Formula & Symmetry & Theory & Lowest direct quasiparticle bandgap at the evGW₀ level [eV] & measured \\
\hline
AlGa$_{2}$N$_{3}$ & No. 36 & evGW0 from r2SCAN & 4.60 & AlGa2N3 (alloy, P63mc): band gap 4.09 eV (film, photoluminescence peak) \\